First-principles data

## cubic Os2Al2SrBa3O12(110) surface in Pn-3m
DFT (r2SCAN) results
remark: may be polar
surface energy: 1.39 J/m²

## orthorhombic Cu2SiO3 in Cmcm
DFT (r2SCAN) results
calculated density: 4.01 g cm⁻³
decomposition energy ΔEd (compound minus competing phases): 142 meV per atom
cohesive energy Ec: 5.12 eV/atom

## triclinic francium tungsten chloride FrWCl7 in P-1
DFT (r2SCAN) results
net spin moment: 0.00 Bohr magnetons per atom

## BiMnO3 in C2/c
hybrid DFT (HSE06) results
largest atomic magnetic moment: 4.13 μB
saturation magnetisation μ_0M_s: 0.76 T
energy gain of the FM state over the most stable alternative spin configuration: 19 meV per magnetic atom
experiment: saturation moment per atom = 0.72 μB (monoclinic perovskite); BiMnO3 (monoclinic perovskite, C2): ordered moment = 3.2 μB (for Mn, 20 K, neutron powder diffraction)

## ScMo2N3 in Cm
DFT (r2SCAN) results
calculated Eg^dir: 1.15 eV

## orthorhombic lanthanum gold oxide LaAu3O6 in Pmmn
DFT (r2SCAN) results
heat of formation: -1.14 eV/atom

## cubic LAO
hybrid DFT (HSE06) results
calculated Eg^dir: 5.02 eV
calculated fundamental gap including spin–orbit effects: 4.85 eV
experiment: LaAlO3 (R-3c): band gap = 5.6 eV (single crystal, optical measurement); LaAlO3 (perovskite, R-3c): band gap = 5.6 eV

## triclinic Na2Hg2O4 in P-1
DFT (r2SCAN) results
calculated density: 7.10 g cm⁻³
decomposition energy ΔEd (compound minus competing phases): 71 meV per atom
cohesive energy Ec: 2.59 eV/atom